PBEsol run on aluminium (Al), +2% uniaxial strain along [001] finished: bulk resistivity at room temperature = 2.4 micro-ohm cm; vs expt.: unstrained Al (Fm-3m): resistivity 2.8 μΩ cm (bulk value)
PBEsol run on omega-phase titanium, -1% uniaxial strain along [1-100] finished: bulk resistivity at room temperature = 48.9 micro-ohm cm; vs expt.: unstrained Ti (P63/mmc): resistivity 42 μΩ cm (293 K, handbook value)
PBEsol run on RuPtAgAl [F-43m] finished: bulk resistivity at room temperature = 24.0 micro-ohm cm
PBEsol run on hcp elemental cadmium [P6₃/mmc], -1.5% biaxial strain in the (10-10) plane finished: bulk resistivity at room temperature = 7.0 micro-ohm cm; vs expt.: unstrained Cd (P63/mmc): resistivity 6.83 μΩ cm (273 K)
PBEsol run on trigonal Zr₂NbCN₂ [P3m1] finished: bulk resistivity at room temperature = 25.4 micro-ohm cm
PBEsol run on iridium (Ir) finished: bulk resistivity at room temperature = 4.4 micro-ohm cm; vs expt.: resistivity 4.7 μΩ cm (fcc, 298 K)
PBEsol run on trigonal AgCuGa [P3m1] finished: bulk resistivity at room temperature = 8.6 micro-ohm cm
r2SCAN run on hexagonal nickel sulphide, at 10 GPa finished: bulk resistivity at room temperature = 34.2 micro-ohm cm
PBEsol run on AlB2-type ZrB2 [P6/mmm] finished: bulk resistivity at room temperature = 4.8 micro-ohm cm; vs expt.: resistivity 9.2 μΩ cm (298 K)
PBEsol run on Ti₂AlC MAX phase finished: bulk resistivity at room temperature = 11.3 micro-ohm cm; vs expt.: resistivity 40 μΩ cm (ceramic)
PBEsol run on cubic NaAg₂ [Fd3̄m], +0.5% biaxial strain in the (001) plane finished: bulk resistivity at room temperature = 5.3 micro-ohm cm
PBEsol run on hexagonal ZrTaN₂ [P6̄m2] finished: bulk resistivity at room temperature = 20.9 micro-ohm cm
PBEsol run on tetragonal NiCuAl₂ [P4/mmm], on the lattice of RuCuAl2 finished: bulk resistivity at room temperature = 9.3 micro-ohm cm
r2SCAN run on cubic NbWMoNi [F4̄3m] (remark: doubtful) finished: bulk resistivity at room temperature = 61.0 micro-ohm cm
PBEsol run on rock-salt ZrC [Fm-3m], +1.5% uniaxial strain along [110] finished: bulk resistivity at room temperature = 16.7 micro-ohm cm; vs expt.: unstrained ZrC (Fm-3m): resistivity 42 μΩ cm (298 K)
PBEsol run on infinite-layer CaCuO₂, at 10 GPa finished: bulk resistivity at room temperature = 4.9 micro-ohm cm
PBEsol run on face-centered cubic zirconium finished: bulk resistivity at room temperature = 30.8 micro-ohm cm; vs expt.: Zr (hcp, P63/mmc): resistivity 40.5 μΩ cm (273 K)
PBEsol run on orthorhombic TiNbSiGe [Cmm2] finished: bulk resistivity at room temperature = 43.0 micro-ohm cm
PBEsol run on molybdenum (Mo), +4.5% shear strain between [001] and [110] finished: bulk resistivity at room temperature = 5.3 micro-ohm cm; vs expt.: unstrained Mo (Im-3m): resistivity 5.34 μΩ cm (polycrystal, 293 K, handbook value)
PBEsol run on B2 ruthenium monoaluminide, -0.75% biaxial strain in the (111) plane finished: bulk resistivity at room temperature = 6.5 micro-ohm cm; vs expt.: unstrained RuAl (Pm-3m): resistivity 14.3 μΩ cm (polycrystal, 300 K, van der Pauw)
PBEsol run on TaGa3 [I4/mmm] finished: bulk resistivity at room temperature = 27.6 micro-ohm cm
r2SCAN run on hexagonal tantalum monophosphide (TaP) [P6₃/mmc], on the lattice of VP finished: bulk resistivity at room temperature = 15.1 micro-ohm cm; vs expt.: unstrained TaP (I41md): resistivity 77.98 μΩ cm (single crystal, in the basal plane, 300 K, dc transport in a PPMS)
PBEsol run on BaSi [Cmcm] (remark: doubtful) finished: bulk resistivity at room temperature = 62.1 micro-ohm cm
PBEsol run on metallic silver (Ag), +1.5% shear strain between [001] and [110] finished: bulk resistivity at room temperature = 1.6 micro-ohm cm; vs expt.: unstrained Ag (Fm-3m): resistivity 1.62 μΩ cm (300 K, conductivity)